Within PBE+D3(BJ), BiInSe$_{2}$Te [R3m, no. 160] is found to have an E$_{f}$ of -0.35 eV atom⁻¹.
Within rev-vdW-DF2, nickel chloride [R-3m, no. 166] (fixed NiBr$_{2}$ cell) is found to have a net magnetization of 0.67 μB per atom.
Within GGA-PBE, Pb$_{2}$CdSe$_{3}$ [P-3m1, no. 164] is found to have a calculated minimum direct energy gap of 0.581 eV.
aluminum antimonide [Cm, no. 8] (P1 before optimization) was studied in GGA-PBEsol, where its E$_{f}$ equals 0.09 eV atom⁻¹. Measurements on AlSb (F-43m) find a formation enthalpy of -50.4 kJ/mol.